crystal; space group; case; measured; functional; remark; net spin moment [μ_B/atom]
Ca4Fe2O7; Cmce, orthorhombic; -; -; DFT-r2SCAN; -; 0.00
Cr5Te8; C2/m, monoclinic; -; CrTe1.6 (alloy, C2/m): saturation moment per atom = 0.9231 μB (saturation magnetization); DFT-PBE; -; 0.65
Fe3CoPtNi; P3m1, trigonal; -0.75% (0001) biaxial strain; -; DFT-PBEsol; -; 1.64
AuCrS2; R-3m, rhombohedral; -; -; DFT-PBE; -; 0.00
CsMnI3; P63/mmc, hexagonal; shear strain of +3.6% between the [1-100] and [0001] directions; -; DFT-PBEsol; -; 0.00
Heusler Co2FeGe; Fm-3m, cubic; -; saturation moment per atom = 1.525 μB (polycrystal, magnetometry); DFT (LDA); -; 1.26
Co3Pt2Ni3; P4mm, tetragonal; -; -; DFT-r2SCAN; -; 1.09
rock-salt MnTe; -; -; -; DFT-PBEsol; not the ground state; 2.27
cubic Co3O4; -; -; -; mBJ; -; 1.12
Mn3CrSiO7; P63, hexagonal; -; -; DFT-r2SCAN; -; 1.42
HFeSe2; Pnnm, orthorhombic; -1% (001) biaxial strain; -; DFT-PBE; -; 0.23
Sc2Fe4Nb2Si7; I4/mmm, tetragonal; -; -; DFT-PBE; -; 0.10
MgFeF5; C2/c; -; -; PBE+U; -; 0.00
Co2PtAl2; I4/mmm, tetragonal; same cell size and shape as Co2CuAl2; -; LAK; -; 0.61
La2CoAlO6; P4/mmm, tetragonal; -; -; WC; -; 0.11
bcc Fe; Im-3m; -; saturation moment per atom = 2.2 μB (bcc, 0 K); WC; -; 2.07
Ti3VO8; P2/m, monoclinic; -; -; DFT-HSE06; -; 0.08
CdCrSe2; R3m, rhombohedral; uniaxial [11-20] strain of +2%; -; DFT-PBE; -; 1.00
MnCoPd; I4mm, tetragonal; -; -; DFT (LDA); -; 0.00
TiMoCo4; F-43m, cubic; -; -; DFT (LDA); -; 0.00
MnVAsSb; P3m1, trigonal; under an applied pressure of 4 GPa; -; DFT-r2SCAN; -; 1.07
FeBi2SnO6; Cm; -; -; r2SCAN+rVV10; not the ground state; 0.40
La2FeGaO6; P4/mmm; -; -; DFT-r2SCAN; doubtful; 0.46
YFe6Ge6; Cmcm, orthorhombic; -; -; DFT-PBE; -; 0.88
TiVO4; P21/c, monoclinic; -; -; revPBE; -; 0.17
BaNi2B2O7; Cmcm; -; -; DFT-r2SCAN; -; 0.00
full-Heusler FeCo2In; -; uniaxial [111] strain of -2%; -; DFT-PBEsol; -; 1.27
IrPtCo2Cu2; P3m1; +1.5% uniaxial strain along [0001], other dimensions held; -; DFT-PBEsol; -; 0.63
RbFeBr4; P4/mmm, tetragonal; -; -; LDA+U; -; 0.00
WReS4; P-6m2, hexagonal; -; -; rev-vdW-DF2; -; 0.08
VW2NbS8; Pmm2, orthorhombic; -; -; DFT (LDA); -; 0.00
Sr2NiTeO6; P4/mbm, tetragonal; -; -; DFT-PBE; -; 0.05